Simulation summary

Crystal, Symmetry, Case, Functional, Result, experiment
LiFe5O8, R3m, transition: Curie, r²SCAN+U fit to orders, MFA Curie temperature from a fit to different magnetic orderings 900 K; Weiss temperature θ from a fit to spin-configuration energies -793 K; spin-wave bandwidth from exchange constants fitted to magnetic orderings 144 meV; magnon stiffness by total-energy mapping analysis 358 meV Å², -
tetragonal NaBiV₂O₆, #107, -, r²SCAN+U, maximum local magnetic moment 0.71 μB; magnetic polarization J 0.00 T; energy gain of the FM state over the most stable alternative spin configuration -10 meV per magnetic atom, -
RaMn2ThO6, Pmc21, -, r²SCAN, net magnetic moment μ 0.80 μ_B/atom, -
tetragonal CsYTe₄, #125, -, r²SCAN+rVV10, formation energy -1.13 eV per atom, -
Na5Hf2F13, C2/m, -, PBE, net magnetic moment μ 0.00 μ_B/atom, -
tetragonal Cs₂SrCaBi₂, #115, -, PBE, V/N 48.9 A^3/atom, -
monoclinic Hg₃IBr₅, #9, -, HSE06, theoretical VBM–CBM gap 2.91 eV, -
hexagonal U₂Be, #191, -, r²SCAN, mass per unit volume 17.02 g/cm³; cohesive energy (E_coh) 4.94 eV per atom; D(EF) 0.38 per eV per atom, -
tetragonal NpPd₂Ge₂, #139, -, r²SCAN, formation energy -0.71 eV per atom, -
monoclinic BiVO₄, #9, -, PBE, mass per unit volume 6.41 g/cm³; energy relative to the most stable decomposition products 109 meV per atom; cohesive energy (E_coh) 5.27 eV per atom, "BiVO4 (pucherite, Pbcn): density 6.69 g/cm³"
DyO(OH), P21/m, -, r²SCAN, mass per unit volume 7.39 g/cm³, density 7170 kg/m³ (monoclinic)
triclinic CsZnBrCl₃, #1, -, HSE06, theoretical smallest direct gap 3.48 eV, -
orthorhombic Cs₂PdI₂Br₄, #44, -, HSEsol, theoretical smallest direct gap 1.01 eV; bandgap calculated with spin–orbit coupling (SOC) 0.78 eV; mass per unit volume 4.88 g/cm³; energy relative to the most stable decomposition products 31 meV per atom, -
monoclinic PdPtI₄, #15, -, r²SCAN+rVV10, mass per unit volume 7.04 g/cm³; energy relative to the most stable decomposition products 28 meV per atom; cohesive energy (E_coh) 2.92 eV per atom, -
monoclinic La₄ReI₅, #12, -, r²SCAN, formation energy -1.27 eV per atom, -
orthorhombic In₅P₃Te₃, #25, -, r²SCAN+rVV10, formation energy -0.37 eV per atom, -
MnRh, Pbcm, -, PBE, net magnetic moment μ 0.00 μ_B/atom, -
LaCoNi3B4, P-1, -, PBE, mass per unit volume 6.99 g/cm³; energy relative to the most stable decomposition products 64 meV per atom; cohesive energy (E_coh) 5.79 eV per atom; D(EF) 0.44 per eV per atom, -
K2LiLuSb2, P-4m2, -, r²SCAN, V/N 33.2 A^3/atom, -
Ruddlesden-Popper Ba₂ZrO₄, #139, -, DD-r²SCANH with spin-orbit coupling, theoretical VBM–CBM gap 5.65 eV, -
monoclinic CuMnBr₄, #13, -, r²SCAN+U+rVV10, V/N 25.5 A^3/atom, -
orthorhombic Li₂MgCl₄, #74, -, HSE06, theoretical smallest direct gap 6.87 eV, -
cubic RbBiF₆, #225, -, PBE0, V/N 27.9 A^3/atom, RbBiF6 (R-3): volume 16.93 Å³/atom (diffraction)
orthorhombic Na₂CoSe₂, #72, -, r²SCAN, maximum local magnetic moment 2.23 μB; magnetic polarization J 0.00 T; energy gain of the FM state over the most stable alternative spin configuration -123 meV per magnetic atom, -